Calculated properties

ordered PbSe0.5Te0.5 (I41/amd)
functional: HSE06
calculated minimum direct band gap: 0.818 eV
lab value: PbSe0.5Te0.5 (alloy, Fm-3m): band gap 0.3 eV (300 K, optical gap)

Fe11Co5 (P4/mmm), neutral Fe monovacancy (site 2 of 4), Fe-rich environment, 32 atoms per supercell
functional: PBEsol
E_f: 2.03 eV

InSnSe3 (P-31m)
functional: rVV10
DOS within ~0.2 eV of E_F: 0.088 states/eV per atom
Voigt–Reuss–Hill shear modulus: 10.25 GPa
modulus of elasticity (Hill average): 27.60 GPa
elastic constant C11: 76.29 GPa
elastic constant C12: 28.94 GPa
elastic constant C13: 13.09 GPa

Ti2Ta2C3(001) (C2/m), d_slab = 15.5 Å
functional: HSE06
calculated band gap: 0.00 eV